MnTe₄ (space group P4/mcc, No. 124); PBEsol+SOC (remark: not the ground state); magnetic moment per atom: 0.55 μB/atom
USbS (space group P4/nmm, No. 129); LDA; magnetic moment per atom: 0.83 μB/atom
Co3PtPd2, (100) film, about 11 Å thick (on the ordered crystal's own axes), with Ir for the outermost Pd; optB88-vdW; magnetic moment per atom: 1.13 μB/atom
VFe₂Pd₄Pt₂ (space group C2/m, No. 12); r2SCAN (remark: doubtful); magnetic moment per atom: 0.66 μB/atom
Co₂Pt₂Ni₅ (001) surface (space group C2/m, No. 12), 10.8 Å film; r²SCAN+rVV10; magnetic moment per atom: 0.99 μB/atom
CoNi₂B (110) surface (space group Cmcm, No. 63), 5.2 Å film; r²SCAN+SOC; magnetic moment per atom: 0.53 μB/atom
Co₃Ag (112̄0) surface (space group P6̄m2, No. 187), 5.2 Å film; HSE06; magnetic moment per atom: 1.53 μB/atom
U₂N₂Te (101) surface (space group I4/mmm, No. 139), 3.7 Å film; HSE06; magnetic moment per atom: 0.80 μB/atom
Fe₂GeO₅ (010) surface (space group Cmcm, No. 63), 9.8 Å film; r2SCAN; magnetic moment per atom: 1.24 μB/atom
UPtAl (space group P6̄2m, No. 189); PBEsol+SOC; magnetic moment per atom: 0.55 μB/atom [measured: saturation moment per atom 0.46 μB (magnetisation along the easy c axis)]
MnIr₂Al₄, thin (0001)-oriented layer, about 13 Å thick (on the ordered crystal's own axes); HSE03; magnetic moment per atom: 0.48 μB/atom
USb (space group Pm-3m), (110) surface, 10.4 Å film; HSE06; magnetic moment per atom: 1.52 μB/atom